{"compound": "8H-ZnS", "system": "P = 6 GPa", "expt.": "ZnS (8-layer polytype, P63mc) at ambient pressure: volume = 19.71 Å³/atom (diffraction)", "method": "optPBE-vdW", "volume [Å³ per atom]": 19}
{"compound": "SrLi2GeS2Se2", "space_group": "C2", "system": "(001)-plane biaxial strain: -1%", "method": "r2SCAN+D3(BJ)", "mean electronic relative permittivity": 4.941, "long-wavelength refractive index (mean over directions)": 2.223}
{"compound": "CrB-type YGe", "space_group": "Cmcm", "method": "SevenNet-0 (machine-learned potential)", "remark": "without LO-TO splitting", "top optical phonon [cm⁻¹]": 154}
{"compound": "SrLaTi2O6 (strontium lanthanum titanium oxide)", "space_group": "I-42m", "method": "MACE-MPA-0 (machine-learned potential)", "lowest optical phonon at the zone centre (negative if imaginary) [cm⁻¹]": -41.09}
{"compound": "Cu3Si (copper silicide)", "space_group": "Pm-3m", "method": "HSE06 hybrid DFT", "volume [Å³ per atom]": 12}
{"compound": "InGa3Al2N6 (indium gallium aluminum nitride)", "space_group": "Pmm2", "method": "HSE12", "calculated band gap [eV]": 3.1}
{"compound": "Pt5Li", "space_group": "P4/mmm", "method": "rev-vdW-DF2", "density of states within about 0.2 eV of the Fermi level [states/eV per atom]": 1.404}
{"compound": "Mn2FeGa", "space_group": "F-43m", "system": "-3% biaxial strain in the (001) plane, other dimensions held", "expt.": "unstrained Mn2FeGa (tetragonal Heusler (D0_22-type), I4/mmm): saturation moment per atom = 0.1775 μB (5 K, magnetometry)", "method": "DFT-LDA", "remark": "doubtful", "net moment [μB per atom]": 0.3}
{"compound": "Hf3NbC2N2", "space_group": "Cmmm", "method": "HSE06 hybrid DFT", "remark": "doubtful: it includes the strain energy of another functional's geometry", "energy of formation [eV per atom]": -1.3}
{"compound": "SrNiBr6", "space_group": "R-3m", "method": "MVS", "calculated band gap [eV]": 0.0}
{"compound": "Ge3C", "space_group": "P-4m2", "method": "optB88-vdW", "density of states within about 0.2 eV of the Fermi level [states/eV per atom]": 0.120}
{"compound": "La2S3 (lanthanum sulfide)", "space_group": "R-3", "system": "at the lattice parameters of Lu2S3", "method": "r2SCAN meta-GGA", "mean distance to the nearest neighbour [Å]": 2.649, "mean distance from the La site to its 6 nearest neighbours [Å]": 2.738}
{"compound": "CuAu2AsS4", "space_group": "I-42m", "system": "on the lattice of CuAu2AsSe4", "method": "r2SCAN meta-GGA", "remark": "without LO-TO splitting", "top optical phonon [cm⁻¹]": 234}
{"compound": "TaRu5Si4 (tantalum ruthenium silicide)", "space_group": "P4/mmm", "method": "r2SCAN meta-GGA", "remark": "doubtful", "density of states within about 0.2 eV of the Fermi level [states/eV per atom]": 0.304}
{"compound": "CaIrRuGe2 (calcium iridium ruthenium germanide)", "space_group": "I-4m2", "method": "HISS+SOC", "volume [Å³ per atom]": 18}
{"compound": "intermetallic Zr2Au2GaAl", "space_group": "P-6m2", "method": "MACE-MPA-0 (machine-learned potential)", "elastic constant C44 [GPa]": 67.87, "Poisson's ratio (Hill average)": 0.287, "longitudinal speed of sound in a polycrystal [km/s]": 4.522, "transverse speed of sound in a polycrystal [km/s]": 2.473, "elastic Debye temperature [K]": 310.6}
{"compound": "intermetallic Ta2Co", "space_group": "I4/mcm", "expt.": "volume = 15.49 Å³/atom (diffraction)", "method": "BLYP", "volume [Å³ per atom]": 16}
{"compound": "Cs2AuCdI", "space_group": "P4/nmm", "system": "at 6 GPa", "method": "HSE06 hybrid DFT", "volume [Å³ per atom]": 33}
{"compound": "Ga3Al2BP6", "space_group": "P3m1", "system": "at the lattice parameters of Ga3Al2BAs6", "method": "r2SCAN meta-GGA", "lowest optical phonon at the zone centre (negative if imaginary) [cm⁻¹]": 58.66}
{"compound": "Cs4Mg2SnSi", "space_group": "Amm2", "method": "LC-ωPBE+SOC", "elastic Debye temperature [K]": 121.2}
{"compound": "TiNb2Si2 (titanium niobium silicide)", "space_group": "P4/mbm", "method": "PET-MAD-S 1.6 (machine-learned potential)", "volume [Å³ per atom]": 16}
{"compound": "intermetallic V2AuCu", "space_group": "P4/mmm", "method": "r2SCAN+SOC", "density of states within about 0.2 eV of the Fermi level [states/eV per atom]": 1.012, "mean Fermi velocity [10⁵ m/s]": 3.147}
{"compound": "Hf2N2S", "space_group": "P-3m1", "system": "P = 6 GPa", "method": "DFT (PBEsol)", "volume [Å³ per atom]": 13}
{"compound": "MgZn2O3", "space_group": "I-4m2", "system": "at 10 GPa", "method": "r2SCAN meta-GGA", "change in volume [%]": -5.997}